Computed values

crystal	symmetry	measured	method	volume [Å³ per atom]
tetragonal Nb<sub>5</sub>Pd<sub>4</sub>As<sub>4</sub>	No. 87	volume 15.89 Å³/atom (diffraction)	r2SCAN	16.2
orthorhombic LiTiVO<sub>4</sub>	No. 74	-	r2SCAN+U	10.5
monoclinic AgNi<sub>3</sub>O<sub>2</sub>F<sub>6</sub>	No. 10	-	r2SCAN+U	11.5
monoclinic Cu<sub>3</sub>AsSe<sub>2</sub>S<sub>2</sub>	No. 5	-	r2SCAN	19.7
RbSrCl3	R-3	-	r2SCAN+rVV10	35.2
rhombohedral MgZr<sub>6</sub>O<sub>12</sub>	No. 148	-	r2SCAN	11.7
layered antiperovskite Li7O2Br3	I4/mmm	volume 14.66 Å³/atom (diffraction)	r2SCAN	13.9
orthorhombic CsCoAlF<sub>6</sub>	No. 74	-	HSE06	14.8